Computed values

| formula | symmetry | method | volume [Å³ per atom] | experiment |
|---|---|---|---|---|
| orthorhombic Co2NiPt | #63 | r2SCAN | 12.0 | - |
| trigonal NiGa2ZrN4 | #164 | r2SCAN | 12.6 | - |
| trigonal Cr2SnTe5 | #143 | r²SCAN+rVV10 | 28.1 | - |
| monoclinic aluminum orthoborate | #14 | r2SCAN | 7.7 | AlBO3 (R-3c): volume = 7.91 Å³/atom (diffraction) |